Simulation summary

When orthorhombic Ca2ZnO3 [Cmc21] is calculated with vdW-DF3-opt2, the computed widest gap in the density of states around EF is 2.434 eV and the computed highest occupied to lowest unoccupied eigenvalue gap is 2.434 eV.
We ran HSE on F substituting for N in rock-salt YN [Fm-3m] (6.25% F) and found that its computed widest gap in the density of states around EF is 1.067 eV and its computed highest occupied to lowest unoccupied eigenvalue gap is 0.000 eV. When undoped YN (Fm-3m) is measured, the band gap is 1.5 eV.
We ran r2SCAN+D3(BJ) on a neutral native Cl interstitial (Cl_i) in rhombohedral ZrSHCl [R3m] (cell size N_atoms = 28) (remark: doubtful: the moment doesn't fit the electron count, so bands are partly filled on this k-mesh) and found that its computed widest gap in the density of states around EF is 2.229 eV and its computed highest occupied to lowest unoccupied eigenvalue gap is 0.000 eV.
When reidite (zirconium orthosilicate) is calculated with evGW0@r2SCAN, the computed widest gap in the density of states around EF is 6.641 eV and the computed highest occupied to lowest unoccupied eigenvalue gap is 6.641 eV. As measured, ZrSiO4 (I41/amd) has a band gap of 7.1 eV (estimate from synchrotron-excited luminescence spectra).
We ran r2SCAN+rVV10 on Pd substituting for Ge (PdGe) in hexagonal GST-147 (1 of 4 replaced) and found that its computed widest gap in the density of states around EF is 0.365 eV and its computed highest occupied to lowest unoccupied eigenvalue gap is 0.000 eV. In experiments on GeSb4Te7 (amorphous), the optical gap is 0.5 eV (film, optical transmission).
We ran HSE on Al substituting for Hg (AlHg) in tetragonal ordered Cd0.5Hg0.25Zn0.25Te [P-42m] (1 of 4 replaced) and found that its computed widest gap in the density of states around EF is 1.139 eV and its computed highest occupied to lowest unoccupied eigenvalue gap is 0.000 eV.
When Sr substituting for Ba (SrBa) in double perovskite barium indium tantalate (1 of 8 replaced) is calculated with GW (G0W0@r2SCAN), the computed widest gap in the density of states around EF is 6.096 eV and the computed highest occupied to lowest unoccupied eigenvalue gap is 6.096 eV.
We ran HSE on Te substituting for Sb (TeSb) (site 4 of 4) in tetragonal Ga5Al2Sb7 [I-4m2] (1 of 14 replaced) and found that its computed widest gap in the density of states around EF is 0.865 eV and its computed highest occupied to lowest unoccupied eigenvalue gap is 0.000 eV.
We ran DD-PBE0 on monoclinic Cu2ZnSiSe2Te2 [C2] and found that its computed widest gap in the density of states around EF is 1.010 eV and its computed highest occupied to lowest unoccupied eigenvalue gap is 1.010 eV.
When Sc substituting for Lu (ScLu) in monoclinic Lu2Si2O7 (lutetium pyrosilicate) [C2/m] (dopant: Sc, 10%) is calculated with r2SCAN0+SOC, the computed widest gap in the density of states around EF is 7.593 eV and the computed highest occupied to lowest unoccupied eigenvalue gap is 7.593 eV. Experimentally, undoped Lu2Si2O7 (C2/m) has an optical gap of 7.15 eV (10 K, exciton peak in synchrotron VUV luminescence excitation).
When post-perovskite magnesium metagermanate [Cmcm] is calculated with GGA-PBEsol, the computed widest gap in the density of states around EF is 2.766 eV and the computed highest occupied to lowest unoccupied eigenvalue gap is 2.766 eV. As measured, MgGeO3 (Pbca) has an optical gap of 5.68 eV (polycrystal, 295 K, diffuse reflectance).
When Cs substituting for Rb (CsRb) in tetragonal ordered Rb0.5Na0.5MgP [P4mm] (1 of 8 replaced) is calculated with r²SCAN, the computed widest gap in the density of states around EF is 1.679 eV and the computed highest occupied to lowest unoccupied eigenvalue gap is 1.679 eV.